Calculated properties

At the DFT (r2SCAN) level, Zr5Ge3 [P63/mcm] shows a net magnetization of 0.0 Bohr magnetons per atom.

According to hybrid DFT (HSE06), CaO [Pm-3m] has a calculated VBM–CBM gap of 4.5 eV. When CaO (Fm-3m) is measured, the optical gap is 6.9 eV (at an unstated temperature).

At the r²SCAN+rVV10 level, FeP2(101)/RuP2(101) shows a work of separation (WoS) of 3.82 J m-2, a minimum atom–atom distance between film and substrate of 2.27 Å and an interface dipole potential of -0.112 eV.

At the HSE06 with r²SCAN's spin-orbit shift level, the MgBr2/BiClTe vdW heterojunction shows a calculated Eg(bottom layer) of 1.54 eV and a calculated Eg(top layer) of 5.90 eV.

At the DFT (r2SCAN) level, a-Al2O3 with an Al3Ni metal gate (remark: a learned potential made the glass) shows a metal work function after separation from the dielectric of 4.16 eV and a work per unit area to separate the interface without relaxation of 1.52 J m-2.

At the r²SCAN+rVV10 level, Al(100)/Ge(100) shows a minimum atom–atom distance between film and substrate of 2.62 Å and an interface dipole potential of -0.229 eV.

At the DFT (r2SCAN) level, CdZnTe2(110) with a Zn overlayer shows an areal energy density of the interface of 0.493 J m-2.

At the r²SCAN+rVV10 level, I4/mcm CoSn2(101) on C2/c BiVO4(010) (remark: this method failed a lab check: work of separation) shows a work of separation (WoS) of 0.567 J m-2.

According to r²SCAN+rVV10, Ag(111)/MgSiN2(100), fit 2 has a minimum atom–atom distance between film and substrate of 2.25 Å and an interface dipole potential of 0.341 eV.

According to r²SCAN+rVV10, Y2Ti2O7(100)/monoclinic BiVO4(010) has a work of separation (WoS) of 1.07 J m-2, a minimum atom–atom distance between film and substrate of 2.07 Å and an interface dipole potential of -0.296 eV.

At the r²SCAN+rVV10 level, RuP2(010)/Si(100), fit 3 shows a minimum atom–atom distance between film and substrate of 2.24 Å and an interface dipole potential of 0.186 eV.

According to r²SCAN+rVV10, TmTl(100)/Ni(100) has a work of separation (WoS) of 4.07 J m-2, a minimum atom–atom distance between film and substrate of 2.35 Å and a contact potential of -1.59 eV.

According to r²SCAN+rVV10, In(001)/Pt3Si(110), fit 3 has a work of separation (WoS) of 2.45 J m-2, a minimum atom–atom distance between film and substrate of 2.61 Å and a contact potential of -1.37 eV.

According to r²SCAN+rVV10 with HSE06 band edges, Li3As(0001) on AlSb(111)A, fit 2 has a VBO (film relative to the substrate) of -0.114 eV and a CBO (film relative to the substrate) of -0.587 eV.

At the r²SCAN+rVV10 level, Pnma Pt3Ge2(101) on I4/m Nb5Te4(110) shows a work of separation (WoS) of 1.16 J m-2, a minimum atom–atom distance between film and substrate of 2.56 Å and a contact potential of 1.12 eV.

According to r²SCAN+rVV10, P-6m2 TaN(10-11) on C2/m As2Te3(100), fit 2 (remark: this method failed a lab check: work of separation) has a work of separation (WoS) of 2.53 J m-2.